Simulation summary

At the PET-OMat-S (machine-learned potential) level, CuAu-I ordered In0.5Ga0.5As (P-4m2, tetragonal) shows a mean atomic volume of 26.7 Å³/atom. At the PBE+D3(BJ) level, ordered Bi2Te1.5S0.5Se (Pm, monoclinic) (-3% [001] uniaxial strain, lateral dimensions fixed) shows an average nearest-neighbor distance of 2.907 Å, a shortest bond length from Bi to its first coordination sphere of 2.736 Å and a distance from Bi to its farthest first-shell neighbor of 3.247 Å. According to DFT (PBE), cubic SrNbO3 (remark: doubtful) has a DOS within ~0.2 eV of EF of 0.235 states/eV per atom. At the DFT (PBEsol) level, PtNiSi2 (P21) (+2% biaxial strain in the (001) plane) shows a cell length a of 5.912 Å, a unit-cell edge length b of 5.497 Å, a lattice parameter c of 6.683 Å, a theoretical density of 9.479 g/cm3, an average nearest-neighbor distance of 2.348 Å and a shortest bond length from Pt to its first coordination sphere of 2.402 Å. At the DFT (PBE) level, the Co-Ti compound CoTi (Pm-3m, cubic) shows a DOS within ~0.2 eV of EF of 0.788 states/eV per atom, a mean carrier speed at the Fermi energy of 3.814 10⁵ m/s, a spin polarization around the Fermi energy of 57.38 % and a maximum local spin moment of 1.030 μ_B. At the LAK level, cubic titanium dioxide (Fm-3m, cubic) shows a mean atomic volume of 9.4 Å³/atom. Experiment gives TiO2 (P42/mnm) a volume of 10.41 Å³/atom (diffraction). At the DFT (PBEsol) level, α-silicon nitride (P31c, trigonal) ((0001)-plane biaxial strain: +1%, cell clamped out of plane) shows a theoretical Eg (direct) of 4.430 eV. Experiment gives unstrained Si3N4 (P31c) an optical gap of 5.6 eV (powder, diffuse reflectance edge). According to GFN1-xTB (tight binding), PtS2 (P-3m1) (-1.5% uniaxial strain along [11-20], other dimensions held) (remark: without LO-TO splitting) has an ω_max(Γ) of 344 1/cm. Measurements on PtS2 (P-3m1) find a highest zone-centre phonon of 343 cm⁻¹ (film, Raman). At the CHGNet 0.3.0 (machine-learned potential) level, the cadmium zinc oxide Cd5ZnO6 (P-3m1, trigonal) ((0001)-plane biaxial strain: +4.5%, cell clamped out of plane) shows a strain energy per atom of 39.83 meV/atom and a ⟨σ∥⟩ (tension positive) of 10.45 GPa. At the DFT (PBE) level, the vanadium niobium nitride VNbN2 (P63/mmc, hexagonal) shows a DOS within ~0.2 eV of EF of 0.304 states/eV per atom. According to DFT (PBE), KSrLaTeO6 (F-43m, cubic) (cell parameters taken from AgSrLaTeO6) has a theoretical band gap of 2.54 eV. At the DFT (PBEsol) level, the barium niobium tin oxide Ba2NbSnO6 (P4/mmm, tetragonal) shows a mean atomic volume of 14.3 Å³/atom. According to PET-OMat-S (machine-learned potential), thortveitite-type indium germanate (+1% [001] uniaxial strain, lateral dimensions fixed) has a strain energy per atom of 0.817 meV/atom and a longitudinal stress in uniaxial tension (+) or compression (−) of 1.920 GPa. At the DFT (PBEsol) level, BaIn2 (P4/nmm) (-4.5% uniaxial strain along [110]) (remark: doubtful) shows a strain energy per atom of 9.545 meV/atom. At the GFN1-xTB (tight binding) level, SnGe (R3m) (+2% biaxial strain in the (0001) plane) shows a mean atomic volume of 29.4 Å³/atom. According to MACE-MPA-0 (machine-learned potential), the hafnium cobalt nickel silicide HfCoNiSi2 (P42/mmc, tetragonal) has a shear modulus (VRH average) of 87.21 GPa, an E_VRH of 224.4 GPa, an ω_max(Γ) of the simulation cell of 478.8 1/cm, a ΔE relative to the P4/nmm configuration of 9.947 meV/atom, a polycrystalline Poisson's ratio ν (Hill average) of 0.286 and a polycrystalline longitudinal sound velocity of 5.813 km s⁻¹.